Calculated properties

[r2SCAN+rVV10] Ti2CSe2 (space group I4/mmm), on the lattice of Ti2CS2: mean nearest-neighbour distance = 2.265 Å, average of the 4 shortest interatomic distances from the Se site = 2.625 Å
[PET-OMAD-S (machine-learned potential)] trigonal C5Si4Sn (space group No. 156): compression modulus = 192 GPa
[DFT-LDA] tetragonal Fe2SeTe (space group No. 99), -1.2% equibiaxial strain in (001): net magnetization = 0.85 μB per atom
[PET-OMAD-S (machine-learned potential)] tetragonal BC2Li2 (space group No. 139): mean atomic volume = 9.5 Å³ per atom
[DFT-LDA] Mo6AlGa (space group Pm-3): electronic density of states near the Fermi level (within about 0.2 eV) = 0.422 states/eV per atom
[DFT (PBE)] tetragonal SrPbNb2O6 (strontium lead niobium oxide) (space group No. 121): formation energy = -2.44 eV/atom
[DFT (PBEsol)] triclinic AgSnF6 (silver tin fluoride) (space group No. 2): formation energy = -1.92 eV/atom
[MACE-MPA-0+D3(BJ) (machine-learned potential)] trigonal In2GaScAs4 (indium gallium scandium arsenide) (space group No. 156) (remark: without LO-TO splitting): ω_max(Γ) = 251 1/cm
[DFT (PBE)] Y2PCl3 (space group P4/mmm), -4.5% biaxial strain in the (100) plane, other dimensions held: electronic density of states near the Fermi level (within about 0.2 eV) = 0.202 states/eV per atom, E_strained − E_unstrained = 63.26 meV/atom, average of the two in-plane principal stresses (tension taken as positive) = -9.425 GPa
[PET-OMat-S (machine-learned potential)] WO3 (space group Pm-3m), +0.5% biaxial strain in the (001) plane: E_strained − E_unstrained = 1.361 meV/atom, average of the two in-plane principal stresses (tension taken as positive) = 3.009 GPa
[DFT (PBEsol)] tetragonal Pb2AlNbO6 (lead aluminum niobium oxide) (space group No. 123), -1% equibiaxial strain in (001): mean atomic volume = 12.0 Å³ per atom
[SevenNet-0 (machine-learned potential)] hexagonal Co3GeSi2Ti3 (space group No. 174): formation energy = -0.78 eV/atom
[MACE-MPA-0 (machine-learned potential)] rhombohedral copper aluminum dioxide (space group No. 166): mean atomic volume = 9.7 Å³ per atom [experimental value: volume 10.04 Å³/atom (diffraction)]
[HSE06 hybrid DFT] trigonal Cd2SeTe (space group No. 156), ε_[1-100] = -1%, uniaxial: calculated E_g (direct) = 0.758 eV
[PW91] ScFeCl6 (scandium iron chloride), free-standing 2D crystal, under an in-plane biaxial strain of +1% (remark: doubtful): electron band mass = 3.72 m₀
[DFT (PBE)] monoclinic Cr2FeS2Se2 (space group No. 12), -0.8% equibiaxial strain in (001): cell parameter a = 12.56 Å, b = 3.464 Å, c-axis lattice parameter = 6.206 Å, crystallographic density D_x = 5.264 g/cm3, mean nearest-neighbour distance = 2.430 Å, shortest bond length from Se to its first coordination sphere = 2.468 Å
[DFT (PBEsol)] orthorhombic CaPbZr2O6 (calcium lead zirconium oxide) (space group No. 25): formation energy = -2.93 eV/atom
[DFT (PBEsol)] zinc-blende CdS (space group F-43m), at 4 GPa: cell parameter a = 5.724 Å, crystallographic density D_x = 5.117 g/cm3, mean nearest-neighbour distance = 2.479 Å, shortest bond length from Cd to its first coordination sphere = 2.479 Å, distance from Cd to its farthest first-shell neighbor = 2.479 Å, change in cell volume = -5.584 % [experimental value: CdS (F-43m) at ambient pressure: a = 5.818 Å; CdS (cubic, F-43m) at ambient pressure: density 4.82 g/cm³]
[PET-OMAD-S+D3(BJ) (machine-learned potential)] rhombohedral BiSb3Te6 (space group No. 160): formation energy = -0.15 eV/atom
[DFT (PBE)] BaAlSiH (space group P3m1), +1% biaxial strain in the (0001) plane: mean atomic volume = 21.4 Å³ per atom
[DFT (PBEsol)] rhombohedral Mo-Cu compound MoCu5 (space group No. 167), +1.5% equibiaxial strain in (0001): mean atomic volume = 12.3 Å³ per atom
[r2SCAN meta-GGA] tetragonal GeHf3O8 (space group No. 123): formation energy = -3.00 eV/atom
[DFT (PBEsol)] HfSTe, free-standing 2D crystal, under an in-plane biaxial strain of +0.5% (remark: doubtful): work function Φ = 4.77 eV
[DFT (PBE)] tetragonal CHf2N (space group No. 123) (remark: doubtful): formation energy = -1.45 eV/atom
[PET-OMat-S (machine-learned potential)] Y2GaN3 (space group P-3m1), at 10 GPa: compression modulus = 201 GPa
[DFT (PBEsol)] orthorhombic disilicon dinitride oxide (space group No. 36): cell parameter a = 8.925 Å, b = 5.520 Å, c-axis lattice parameter = 4.867 Å, crystallographic density D_x = 2.775 g/cm3, mean nearest-neighbour distance = 1.670 Å, shortest bond length from O to its first coordination sphere = 1.633 Å [experimental value: a = 8.871, b = 5.491, c = 4.85 Å (diffraction, on the paper's own axes), density 2.81 g/cm³ (orthorhombic, theoretical density)]
[revPBE] monoclinic InCu7O4 (indium copper oxide) (space group No. 12) (remark: doubtful: it includes the strain energy of another functional's geometry): formation energy = -0.37 eV/atom
[DFT (PBEsol)] trigonal Ba3SrTa2O9 (barium strontium tantalum oxide) (space group No. 164), -2% equibiaxial strain in (11-20): electron band mass = 0.65 m₀
[DFT (PBE)] monoclinic HgS4Se4Zn7 (space group No. 6): mean atomic volume = 22.7 Å³ per atom
[EAM (force field)] B2 nickel monoaluminide: aggregate compressional wave velocity V_P = 4.972 km/s, v_t (polycrystal) = 2.133 km/s, Debye characteristic temperature from elastic data = 302.8 K
[DFT (PBE)] orthorhombic NbTi3O8 (niobium titanium oxide) (space group No. 21), -0.5% equibiaxial strain in (001): maximum atom-resolved spin moment = 0.097 μ_B, E_strained − E_unstrained = 0.400 meV/atom, average of the two in-plane principal stresses (tension taken as positive) = -0.944 GPa
[DFT (PBEsol)] Cu4BiAs3S4 (space group Pm), +1.6% biaxial strain in the (001) plane: distance from As to its farthest first-shell neighbor = 2.568 Å, strain component in the direction normal to (001) = -1.464 %